First-principles data

| crystal | space group | system | theory | remark | result | observed |
|---|---|---|---|---|---|---|
| CaSiGe | R3m | - | GGA-PBEsol | without LO-TO splitting | highest optical phonon frequency at Γ 330 1/cm | - |
| CuO | P42/mmc | (101) surface, 5.0 Å film | GGA-PBEsol | - | surface energy σ 0.60 J/m2 | - |
| orthorhombic TlF | Pbcm | two-dimensional structure, number of layers: 2 | HSE06@PBE | - | calculated smallest valence-to-conduction band gap at the same k-point 4.224 eV | - |
| 2H-WSSe | - | two-dimensional structure, number of layers: 3 | r²SCAN+D3(BJ) | doubtful | ionization energy 3.82 eV | - |
| TiZrMgO$_5$ | Amm2 | N$_\text{O}$ (next to 2 Mg and 2 Ti), dopant: N, 10% | GGA-PBEsol | - | total magnetic moment per cell 1 μB | - |
| MoNbN$_2$ | P$\bar{6}$m2 | - | GGA-PBEsol | without LO-TO splitting | highest optical phonon frequency at Γ 642 1/cm | - |
| 1T-VS$_2$ | P$\bar{3}$m1 | two-dimensional structure, number of layers: 2 | LDA (VWN) | - | average DOS within approximately ±0.2 eV of the Fermi level 0.748 states/eV per atom | - |
| ordered Al$_{1.5}$Ga$_{0.5}$O$_3$ | R3 | - | WC | - | calculated max. energy gap near E$_F$ 4.464 eV; calculated energy gap between occupied and unoccupied states 4.464 eV | Al1.5Ga0.5O3 (alloy, R-3c): band gap 7.88 eV (film, XPS energy-loss onset) |
| ordered Ta$_{0.25}$Nb$_{0.75}$C | P$\bar{6}$m2 | Nb$_\text{i}^{0}$, calculated in a cell of 32 atoms | GGA-PBE | - | average DOS within approximately ±0.4 eV of the Fermi level 0.403 states/eV per atom | - |
| ordered TiTaSi$_{1.5}$Ge$_{0.5}$ | Pm | As$_\text{Ge}$, site fraction 1/4 | GGA-PBE | - | substitutional energy -0.13 eV | - |
| SnZnO$_3$ | - | (001)-oriented film, t ≈ 12 Å, outermost O atoms replaced with Se | r²SCAN | - | density of states at the Fermi level 0.072 states/eV per atom | - |
| MnB2 | P6/mmm | (11-20) surface, 6.0 Å film | GGA-PBE | not the ground state | average distance from each atom to its closest neighbor 1.867 angstrom; slab thickness between the outermost nuclei 4.544 angstrom; min. internuclear distance 1.650 angstrom | - |
| C54 TiSi$_2$ | - | (001) slab, film thickness 8.5 Å | r²SCAN | - | vacuum work function 3.63 eV | TiSi2 (Fddd): work function 4 eV |
| TaW | Cmmm | (010) surface, 9.3 Å film | GGA-PBE | - | average DOS within approximately ±0.2 eV of the Fermi level 0.808 states/eV per atom | - |
| Ga$_2$AlPAs$_2$ | Imm2 | (100) slab, film thickness 6.0 Å | GGA-PBE | - | EA 4.84 eV | - |
| HgAc$_4$LiGe$_2$ | R$\bar{3}$m | Mg$_\text{Hg}$, site fraction 1/4 | r²SCAN | - | cell length a 5.590 angstrom; unit-cell edge length c 27.52 angstrom; ⟨d⟩ from the doped site to its 8 NNs 3.438 angstrom; atomic volume change ΔΩ/Ω$_0$ -0.032 % | - |
| ordered GeTe$_{0.5}$S$_{0.5}$Se | - | two-dimensional structure | GGA-PBEsol | doubtful: it includes the strain energy of another functional's geometry | ΔE$_{mix}$ vs. isostructural 2D GeSSe and 2D GeTeSe 12.45 meV/atom | - |
| alpha-Sn | - | - | vdW-DF2 | - | average DOS within approximately ±0.4 eV of the Fermi level 0.186 states/eV per atom | - |
| GaSe | - | As$_\text{Se}$ in a sheet, dopant: As, 5.56% | HSE06@PBE | - | calculated max. energy gap near E$_F$ 1.527 eV; calculated energy gap between occupied and unoccupied states 0.550 eV; total magnetic moment per cell 1 μB; maximum site-projected spin moment 0.165 μB | - |
| Co3ZnSi5 | P3m1 | (11-20) surface, 3.8 Å film | WC | doubtful: it includes the strain energy of another functional's geometry | surface energy σ 1.87 J/m2 | - |
| Sn$_2$Co | I4/mcm | (101) slab, film thickness 10.2 Å | r²SCAN+rVV10 | - | vacuum work function 4.45 eV | - |
| GaIn$_2$P$_2$As | P3m1 | Pb$_\text{In}$ (site 4 of 4), site fraction 1/12 | PBE+D3(BJ) | doubtful | total magnetic moment per cell 0.375 μB; maximum site-projected spin moment 0.085 μB | - |
| LiAuTe$_4$ | P2/c | (010) slab, film thickness 8.8 Å | PBE+D3(BJ) | doubtful: it includes the strain energy of another functional's geometry | surface energy σ 0.54 J/m2 | - |
| ordered Sn$_{0.5}$Ge$_{0.5}$ | P$\bar{6}$m2 | - | DFT-LDA | - | atomic volume 27.2 Å³ per atom | - |